DFT results

| Formula | Space group | System | Theory | Remark | Result | expt. |
|---|---|---|---|---|---|---|
| C4H4N8 | No. 14 | - | r2SCAN+D3(BJ) | - | m_e* 1.65 m0 | - |
| LuCu6N8 | Fm-3m | - | PBEsol+DMFT | - | long-time d-shell moment in the paramagnet (maximum over sites) 0.026 μB; maximum instantaneous local moment of a d shell 0.655 μB; quasiparticle mass renormalization 1.013 | - |
| CoPd3 | No. 166 | at 10 gigapascals | DFT-LDA | - | net magnetization 0.70 μB per atom | CoPd3 (phase not stated) at ambient pressure: saturation moment per atom = 0.85 μB (extrapolated to 0 K and infinite field, magnetic induction) |
| Sc3PdNi2 | P4/mmm | - | HSE06 hybrid DFT | - | lowest ω_opt(Γ) (< 0 if imaginary) 82.92 cm⁻¹ | - |
| Al5AsGaN5 | No. 1 | biaxially strained by +2.4% in the (001) plane | r2SCAN+D3(BJ)-ATM | doubtful | hole effective mass (harmonic mean over directions) 0.737 m0 | - |
| Ti5Cu6Al | Immm | - | r2SCAN meta-GGA | - | net magnetization 0.38 μB per atom | - |
| S | No. 20 | - | r2SCAN+D3(BJ) | doubtful: it relaxed to a cell whose proportions differ from the given one's by over 8% | average volume per atom 24.9 Å³/atom | S (Fddd): volume = 25.78 Å³/atom (diffraction) |
| AlTi6W5 | No. 71 | - | DFT (PBEsol) | - | density of electronic states g(E) within roughly 0.4 eV on either side of the Fermi level 1.112 states/eV per atom | - |
| Ni2In-type Mn2Sn | - | spin-polarized, FM | RPA@PBEsol | doubtful: it includes the strain energy of another functional's geometry | formation energy per atom 0.03 eV/atom | - |
| F6PtTl2 | No. 164 | - | BEEF-vdW | - | average volume per atom 18.9 Å³/atom | - |
| CoIrRu4 | No. 156 | under uniaxial strain of -1.6% in the [11-20] direction | PET-OMat-S (machine-learned potential) | - | average volume per atom 13.4 Å³/atom | - |
| C6N6O3 | No. 4 | - | r2SCAN+D3(BJ) | - | m_e* 2.62 m0 | - |
| Co2Ni3Pt2 | No. 12 | under uniaxial strain of +0.8% in the [010] direction | DFT (PBEsol) | - | density of electronic states g(E) within roughly 0.2 eV on either side of the Fermi level 1.064 states/eV per atom; spin polarization near the Fermi level -68.00 %; largest local magnetic moment (spin contribution) 1.817 μB; E_strain 0.433 meV atom⁻¹; uniaxial stress σ (positive in tension) 1.393 GPa | - |
| PtTe3Y4 | No. 65 | - | r2SCAN meta-GGA | - | density of electronic states g(E) within roughly 0.2 eV on either side of the Fermi level 0.574 states/eV per atom | - |
| RuCo5 | P-62m | - | r2SCAN+rVV10 | - | net magnetization 1.67 μB per atom | - |
| As4STe2 | No. 166 | - | vdW-DF-cx | - | average volume per atom 23.7 Å³/atom | - |
| Kr | No. 225 | - | MVS | - | optical transition energy (median) 14.54 eV | - |
| F6MgMn | No. 225 | 90-degree spiral spin configuration | HSE12 | doubtful: the k-mesh, or the interpolation on it, may be too coarse | energy relative to the solution from a ferromagnetic initial guess -0.731 meV per Mn atom | - |
| PScTe | No. 129 | - | r2SCAN meta-GGA | - | formation energy per atom -1.10 eV/atom | - |
| FeS6Sc3 | No. 148 | - | DFT (PBEsol) | - | net magnetization 0.10 μB per atom | - |
| PtCo3Al4 | P4/mmm | +0.75% uniaxial strain along [110] | r2SCAN meta-GGA | - | cell parameter a 2.811 Å; cell length c 12.23 Å; calculated density 8.248 g/cc; average nearest-neighbour interatomic distance 2.475 Å; shortest center-to-vertex distance in the Pt coordination polyhedron 2.674 Å; distance from platinum to the furthest atom in its first coordination sphere 2.811 Å | - |
| C16H8Br2N2O2 | No. 14 | - | rVV10 | - | average volume per atom 11.1 Å³/atom | volume = 11.51 Å³/atom (298 K, diffraction) |
| AgAl2Se4 | No. 111 | - | r2SCAN meta-GGA | - | elastic constant C33 53.23 GPa; elastic constant C44 14.42 GPa; Poisson's ratio (Voigt–Reuss–Hill average) 0.342; polycrystalline longitudinal elastic wave velocity v_l 3.603 km s⁻¹; polycrystalline transverse sound velocity 1.766 km s⁻¹; θ_D^el 200.9 K | - |
| C2Nb3P2Ti | No. 156 | - | LDA (VWN) | - | density of electronic states g(E) within roughly 0.2 eV on either side of the Fermi level 0.276 states/eV per atom | - |